First-principles data

Task: estimate the DFT-HSE06 result for CuTaS3 in #62 ((001) biaxial strain, ε = +1%).
Answer: calculated VBM–CBM gap 1.11 eV
As measured, unstrained CuTaS3 (Pnma) has a band gap of 1.24 eV (photoluminescence).

Q: What does DFT-r2SCAN give for A15 V3Sn?
A: The calculated VBM–CBM gap is 0.00 eV.
As measured, V3Sn (Pm-3n) has a band gap of 0 eV (a metal, no gap).

Q: What does DFT-HSE06 give for In2VCS in #187?
A: The calculated VBM–CBM gap is 0.00 eV.

Q: What does HSE06@PBE give for Cs4CdAsP in #160?
A: The calculated VBM–CBM gap is 1.22 eV.